Computed values

formula	space group	case	method	remark	calculated band gap [eV]	observed
ScTaGa2As2	F222, No. 22	ε_biax = +1.5% in the (100) plane	PBEsol	-	0.0	-
GaAl3O6	R3	-	r²SCAN	-	5.3	GaAl3O6 (alloy, R-3c): band gap = 7.88 eV (film, XPS energy-loss onset)
ordered Sn$_{1.5}$Si$_{1.5}$N$_4$	Pm, #6	+1.2% equibiaxial strain in (010)	HSE06@PBE	-	2.6	-
LaSi$_2$TaO$_8$	I-4m2, #119	-	HSE06	-	4.5	-
Ge$_2$N$_2$O	Cmc2$_1$, #36	+0.8% equibiaxial strain in (001)	HSE06@PBE	-	4.2	-
GeAsSe	-	2D slab, ΔL/L$_0$ = +2% along the in-plane direction orthogonal to a shortest lattice vector, other dimensions clamped	PBEsol	-	1.6	-
CdNi$_4$Ce	F-43m, #216	-1.5% axial strain in the [001] direction	PBEsol	-	0.0	-
MgSiO$_3$	C2/m, #12	(001) biaxial strain, ε$_∥$ = +4.5%, ε$_⊥$ = 0	PBEsol	-	3.8	unstrained MgSiO3 (enstatite, Pbca): band gap = 8.8 eV (300 K, normal-incidence specular reflectance)
Li$_7$SbO$_6$	R3, #146	-	LAK	-	4.7	-
4H-SiC	-	+1.5% equibiaxial strain in (0001)	GW (G0W0 from PBE)	-	3.1	unstrained SiC (4H, P63mc): band gap = 3.2 eV (300 K)
beta-quartz SiO$_2$	-	-	RPBE	-	5.7	SiO2 (phase not stated): band gap = 9.0 eV (indirect)
BiTeBr	P6$_3$mc, #186	constrained to the BiTeCl lattice	r2SCAN+rVV10	-	1.2	unstrained BiTeBr (P3m1): band gap = 0.47 eV (295 K, indirect, absorption edge)
BiTlSe$_2$	R-3m, #166	-	HSE06@PBE	-	0.6	-
ordered Hf$_{0.75}$Ti$_{0.25}$O$_2$	Cmmm, #65	-	LAK	-	3.3	-
ordered W$_{0.5}$Mo$_{0.5}$S$_2$	P-6m2, #187	(0001) biaxial strain, ε$_∥$ = +2.25%, ε$_⊥$ = 0	PBE+D3(BJ)	-	0.6	unstrained W0.5Mo0.5S2 (alloy, P63/mmc): band gap = 1.4 eV (photoluminescence at ambient conditions)
Ni$_3$PtSi$_4$	P4/mmm, #123	-	PBE	-	0.0	-
PtSnSe$_4$	C2/m, #12	-2.4% equibiaxial strain in (100)	PBE+D3(BJ)	doubtful: the gap is so narrow that the bands may be crossed or inverted	0.1	-
MoTi	Cmmm, #65	-1% equibiaxial strain in (001)	SCAN	-	0.0	-
cristobalite-type BPO$_4$	I-4, #82	-2% equibiaxial strain in (001)	HSE06@PBE	-	9.3	-
Ba2SnTiO6	P4/mmm	at 4 GPa	HSE06	-	3.3	-
MoTiTe$_4$	P-6m2, #187	under 6 GPa	LDA+SOC	-	0.0	-
CdSnGe$_2$N$_4$	Cm, #8	-	r²SCAN	-	0.5	-
cubic GeTe	Fm-3m	-	SCAN	doubtful: the gap is so narrow that the bands may be crossed or inverted	0.1	GeTe (amorphous): optical gap = 0.7 eV (amorphous)
ZrHfSi$_2$O$_8$	Pm, #6	-	rSCAN	-	5.2	-
CsLiCrO4	F-43m	+3% biaxial strain in the (111) plane, other dimensions held	HSEsol	-	4.1	-
GaAlPBi	Pmm2, #25	-	r2SCAN0	-	1.0	-
Fe$_2$GeO$_4$	Fd-3m, #227	constrained to the Co$_2$GeO$_4$ lattice	PBEsol	-	0.0	unstrained Fe2GeO4 (spinel, Fd-3m): optical gap = 2.3 eV (single crystal, approximate, optical absorption edge)
NiNaKF$_4$	I4mm, #107	-2% axial strain in the [110] direction	PBEsol	-	0.4	-
Ta$_2$O$_5$	Pmmn, #59	-	PBEsol	-	2.1	Ta2O5 (Amm2): band gap = 4.0 eV (powder, diffuse reflectance)
HfCd$_2$Li$_4$GeS$_8$	Pm, #6	under 0.5 GPa	PBEsol	-	2.4	-
Hf$_2$SrBaO$_6$	Fm-3m, #225	(110) biaxial strain, ε$_∥$ = +1.6%, ε$_⊥$ = 0	PBEsol	-	3.4	-
Nb$_3$TaS$_4$Se$_4$	P3m1, #156	(0001) biaxial strain, ε$_∥$ = +3.6%, ε$_⊥$ = 0	GFN1-xTB (tight binding)	-	0.0	-